chalcopyrite ZnGeSb₂ | DFT-PBE | formation energy from the elements 0.0 eV atom⁻¹
MnCoIn (F4̄3m, No. 216) | MACE-MPA-0 (machine-learned potential) | formation energy from the elements 0.7 eV atom⁻¹
PdNiGe₄ (R3̄m, No. 166) | PET-OMat-S (machine-learned potential) | formation energy from the elements -0.2 eV atom⁻¹
Y₂MnFePb₂ (P4̄m2, No. 115) | PET-OMat-S (machine-learned potential) | formation energy from the elements -0.1 eV atom⁻¹
Ca₆BiSiN₂ (Fm3̄m, No. 225) | PET-OMat-S (machine-learned potential) | formation energy from the elements -0.8 eV atom⁻¹
LiZnN (P4̄3m, No. 215) | PET-OMat-S (machine-learned potential) | formation energy from the elements -0.3 eV atom⁻¹ [lab value: LiZnN (F-43m): formation enthalpy = -137 kJ/mol (powder, high-temperature oxide melt drop solution calorimetry)]
RbWO₃ (Pm3̄m, No. 221) | DFT-PBEsol | formation energy from the elements -2.1 eV atom⁻¹
ordered Cd₀.₅Zn₀.₅Se₀.₅Te₀.₅ (I4̄m2, No. 119) | DFT-PBE | formation energy from the elements -0.5 eV atom⁻¹